Computed values

At the DFT (LDA) level, cubic vanadium nitride (constrained to the TiN lattice) shows an average DOS within approximately ±0.2 eV of the Fermi level of 0.928 states/eV per atom, an average Fermi velocity of 4.058 10⁵ m/s and a largest local magnetic moment (spin contribution) of 0.000 μ_B.

According to EAM (force field), cubic PtCu<sub>3</sub> [Pm-3m, No. 221] has a cell volume per atom of 11.8 Å3/atom.

According to DFT-PBEsol, rhombohedral Co<sub>2</sub>NiAg [R3m, No. 160] has a magnetic moment per atom of 0.97 μB/atom.

According to PET-OMat-S (machine-learned potential), NiZr [Pm-3m] has an arithmetic mean of the Voigt and Reuss shear moduli of 18.28 GPa, a VRH-averaged elastic modulus E of 52.43 GPa, a single-crystal elastic constant C11 of 143.1 GPa, a single-crystal elastic constant C12 of 128.1 GPa, a single-crystal elastic constant C44 of 32.74 GPa and a Poisson's ratio (Hill) of 0.434.

At the PBE+D3 level, trigonal Zn<sub>8</sub>S<sub>3</sub>Se<sub>3</sub>Te<sub>2</sub> [P3m1, No. 156] shows a m<sub>e</sub>* of 0.12 m_e.

At the DFT-PBEsol level, HfZrN2 [P-6m2] (+3.6% uniaxial strain along [0001]) shows an average DOS within approximately ±0.2 eV of the Fermi level of 0.322 states/eV per atom, an E(ε) − E(0) of 22.97 meV/atom and a uniaxial stress (+ tensile, − compressive) of 17.06 GPa.

According to DFT (LDA), rhombohedral InGaAsSb [R3m, No. 160] (-1.5% equibiaxial strain in (0001)) has a computed band gap of 0.00 eV.

At the DFT-PBEsol level, tetragonal Fe<sub>9</sub>Co<sub>5</sub>Ni<sub>2</sub> [P4/mmm, No. 123] (uniaxial strain ∥ [100]: -3.6%) shows an average DOS within approximately ±0.4 eV of the Fermi level of 0.946 states/eV per atom, an electron spin polarization in an energy window around E<sub>F</sub> of -59.83 %, a largest local magnetic moment (spin contribution) of 2.658 μ_B and a uniaxial stress (+ tensile, − compressive) of -4.197 GPa.

At the DFT-PBE level, tetragonal Mn<sub>2</sub>Fe<sub>2</sub>PtNi<sub>5</sub> [P4mm, No. 99] (uniaxial strain ∥ [001]: +0.5%) shows an a-axis lattice constant of 2.649 Å, a cell parameter along the c axis of 17.39 Å, a mass density of 9.659 g/cm^3, an average nearest-neighbor distance ⟨d<sub>NN</sub>⟩ of 2.534 Å, a shortest Pt–X distance (X in the first shell) of 2.649 Å and a maximum distance from Pt to its first-shell neighbors of 2.669 Å.

According to DFT-HSE06, a sheet of PbSn3O4 has a computed smallest valence-to-conduction band gap at the same k-point of 3.581 eV.

At the r2SCAN+rVV10 level, hexagonal ordered W<sub>0.4</sub>Mo<sub>0.6</sub>N [P-6m2, No. 187] (uniaxial strain ∥ [0001]: +0.8%) (remark: doubtful) shows an electronic density of states at the Fermi level N(E<sub>F</sub>) of 0.590 states/eV per atom.

At the DFT-PBE level, Hf2ZrCr2N5 [I4/mmm] shows a magnetic moment per atom of 0.54 μB/atom.

At the PET-OMAD-S (machine-learned potential) level, InGaN2 [P-4m2] (+1% biaxial strain in the (001) plane, other dimensions held) shows an E(ε) − E(0) of 2.676 meV/atom and an average in-plane stress (tensile positive) of 3.141 GPa.

At the SevenNet-l3i5 (machine-learned potential) level, wurtzite InP [P63mc] (remark: without LO-TO splitting) shows a highest phonon wavenumber at q = 0 (without LO–TO splitting) of 332 cm⁻¹. In experiments on InP (zincblende, F-43m), the highest zone-centre phonon is 308.2 cm⁻¹ (4.2 K, quoted from earlier work).

According to DFT-PBE, tetragonal KScHf<sub>2</sub>O<sub>6</sub> [P4/mmm, No. 123] has a cell volume per atom of 13.5 Å3/atom.

At the PW91 level, simple cubic bismuth shows a cell volume per atom of 35.4 Å3/atom. Measurements on Bi (R-3m) find a volume of 35.38 Å³/atom (diffraction).

According to DFT-PBE, tetragonal Pb<sub>2</sub>TiSiO<sub>6</sub> [P4/mmm, No. 123] (remark: doubtful) has a m<sub>e</sub>* of 1.42 m_e.

According to DFT (LDA), tetragonal MgAl<sub>2</sub>ZrO<sub>6</sub> [P4/mmm, No. 123] has a cell volume per atom of 9.3 Å3/atom.

At the HSE06@PBE level, tetragonal PbHfO<sub>2</sub>S [P4/mmm, No. 123] (pressure: 5 GPa) shows a computed band gap of 1.91 eV.

According to HSE06@PBE, orthorhombic MgGeO<sub>2</sub> [Pnma, No. 62] has a computed smallest valence-to-conduction band gap at the same k-point of 1.982 eV.

According to PET-OMat-S (machine-learned potential), chalcopyrite LiInTe2 [I-42d] (remark: without LO-TO splitting) has a highest phonon wavenumber at q = 0 (without LO–TO splitting) of 293 cm⁻¹.

At the GFN1-xTB (tight binding) level, CuAu-ordered GaP<sub>0.5</sub>As<sub>0.5</sub> [P-4m2, No. 115] shows a bulk modulus of 63 GPa.

According to DFT-r2SCAN, tetragonal ThRu<sub>2</sub>Pb<sub>2</sub> [I4/mmm, No. 139] has a mass density of 12.30 g/cm^3, an average nearest-neighbor distance ⟨d<sub>NN</sub>⟩ of 2.815 Å, an a-axis lattice constant of 4.607 Å, a cell parameter along the c axis of 10.80 Å and an average Pb-site bond length (5 nearest neighbors) of 2.676 Å.

According to DFT-PBEsol, rhombohedral In<sub>5</sub>Cl<sub>9</sub> [R-3c, No. 167] ((0001) plane strained biaxially by +2.4%, remaining dimensions unchanged) has an E(ε) − E(0) of 2.700 meV/atom and an average in-plane stress (tensile positive) of 0.731 GPa.